First-principles data

hybrid DFT (HSE06) run on tetragonal CdCu2S4Sn (I-4) finished: calculated bandgap energy = 0.97 eV; vs experiment: CdCu2S4Sn (tetragonal, I-42m): band gap 1.38 eV
SCAN0 run on rhombohedral SSe3Sn5Te (R3m) (remark: doubtful) finished: calculated bandgap energy = 0.93 eV
PBE0 run on monoclinic B3GaInP5 (Cm) finished: calculated bandgap energy = 1.49 eV
hybrid DFT (HSE06) run on orthorhombic PtSb2 (Pnnm) finished: calculated bandgap energy = 0.00 eV; vs experiment: PtSb2 (Pa-3): band gap 0.07 eV (295 K)
hybrid DFT (HSE06) run on trigonal Nb5S6Ta (P-31m), (0001)-plane biaxial strain: +3%, cell clamped out of plane finished: calculated bandgap energy = 0.00 eV
hybrid DFT (HSE06) run on trigonal Ag2Se2Sr (P-3m1) finished: calculated bandgap energy = 1.49 eV
hybrid DFT (HSE06) run on rhombohedral BaCu2Ni (R3m) finished: calculated bandgap energy = 0.00 eV
DFT (PBEsol) run on Ru3IrNi2 (P3m1) finished: calculated bandgap energy = 0.00 eV
GLLB-SC run on tetragonal ordered Zn0.5Cd0.5Se (P-4m2) finished: calculated bandgap energy = 1.64 eV; vs experiment: Zn0.5Cd0.5Se (alloy, F-43m): band gap 2.1 eV (experimental value quoted from Adachi's 2009 compilation)
B1WC run on trigonal Bi2Li2PbSr (P-3m1) finished: calculated bandgap energy = 0.49 eV
TM run on hexagonal InPt2Sc (P6_3/mmc) finished: calculated bandgap energy = 0.00 eV
DFT (LDA) run on A-type O3Y2 finished: calculated bandgap energy = 4.15 eV; vs experiment: O3Y2 (Ia-3): band gap 5.6 eV (approximate)
DFT (r2SCAN) run on trigonal F2LiMn3S4 (P-3m1) finished: calculated bandgap energy = 0.00 eV
HSE06+D3 run on cinnabar-type HgO, under uniaxial strain of +2.4% in the [0001] direction (remark: doubtful: two programs disagree under rVV10) finished: calculated bandgap energy = 2.71 eV; vs experiment: unstrained HgO (montroydite, Pnma): band gap 1.9 eV
TASK run on orthorhombic AsAuKRb (Ama2), under 1.5 GPa pressure finished: calculated bandgap energy = 1.84 eV
vdW-DF3-opt1 run on monoclinic CsFH (C2/m), under uniaxial strain of -1.5% in the [100] direction finished: calculated bandgap energy = 5.49 eV
hybrid DFT (HSE06) run on hexagonal GaInN2Sc4 (P-6m2) finished: calculated bandgap energy = 0.00 eV
TM run on tetragonal AlTiZr2 (I4/mmm) finished: calculated bandgap energy = 0.00 eV
r²SCAN+SOC run on tetragonal Ru3W (I4/mmm) finished: calculated bandgap energy = 0.00 eV
hybrid DFT (HSE06) run on cubic AuCu4Sb (F-43m) finished: calculated bandgap energy = 0.00 eV
hybrid DFT (HSE06) run on B1 CdO, (001)-plane biaxial strain: -1.2% finished: calculated bandgap energy = 0.85 eV; vs experiment: unstrained CdO (Fm-3m): optical gap 2.5 eV (direct)
HSEsol run on corundum-type O3V2, (10-10)-plane biaxial strain: -1.2% (remark: doubtful) finished: calculated bandgap energy = 0.77 eV; vs experiment: unstrained O3V2 (monoclinic, antiferromagnetic insulator, C2/c): band gap 0.75 eV (single crystal, optical conductivity)
GW (G₀W₀@PBEsol) run on BeSO4 (I-4), at 4.5 GPa finished: calculated bandgap energy = 10.56 eV
hybrid DFT (HSE06) run on Ba3NiO4 (R-3c), +2.4% uniaxial strain along [11-20], other dimensions held finished: calculated bandgap energy = 3.54 eV
HISS run on chalcopyrite AlCuS2, (110)-plane biaxial strain: +3%, cell clamped out of plane finished: calculated bandgap energy = 3.60 eV; vs experiment: unstrained AlCuS2 (chalcopyrite, I-42d): band gap 3.5 eV (298 K)
hybrid DFT (HSE06) run on LiLaYC3O9F (P3m1) finished: calculated bandgap energy = 5.93 eV
DSH run on tetragonal Ag2BaSe4Si (I-42m) finished: calculated bandgap energy = 1.81 eV; vs experiment: band gap 1.83 eV (tetragonal)
HSE06+D3 run on BCl3 (P63/m), at 1 GPa finished: calculated bandgap energy = 6.00 eV
DFT (LDA) run on monoclinic F8MgY2 (C2/m), uniaxial [010] strain of +3%, laterally clamped finished: calculated bandgap energy = 7.09 eV
BLYP run on rhombohedral S8Sn3Zr (R-3m) finished: calculated bandgap energy = 0.34 eV
hybrid DFT (HSE06) run on rhombohedral Al2GaIn2N5 (R3m) finished: calculated bandgap energy = 1.94 eV
GW (G₀W₀@HSE06) run on LiInTe2 (P-3m1), +1.5% uniaxial strain along [11-20] finished: calculated bandgap energy = 0.92 eV; vs experiment: unstrained LiInTe2 (tetragonal, I-42d): band gap 1.5 eV (direct)